PET-OMat-S (machine-learned potential) predicts that ZrSc2Fe3Pt6 [C2/m] has an incompressibility of 139 GPa. PET-MAD-S 1.6 (machine-learned potential) gives K4Au4SeS3 [Pm] an incompressibility of 13 GPa. In the lab, MoB2 (R-3m) shows a bulk modulus of 314 GPa (powder, synchrotron XRD in diamond anvil cell to 24.1 GPa). HSE06 predicts that MoB2 [Pmmn] has an incompressibility of 311 GPa. PET-MAD-S 1.6+D3(BJ) (machine-learned potential) predicts that SrCdNBr [R-3m] has an incompressibility of 65 GPa. PBEsol gives Fr6H2Br3Cl [Cm] an incompressibility of 11 GPa. PBEsol predicts that Ir3Si [I4/mcm] has an incompressibility of 335 GPa. PBEsol predicts that Mo3Pb [Pm-3n] has an incompressibility of 223 GPa. r2SCAN predicts that Ga2AsSb [Pmm2] has an incompressibility of 61 GPa.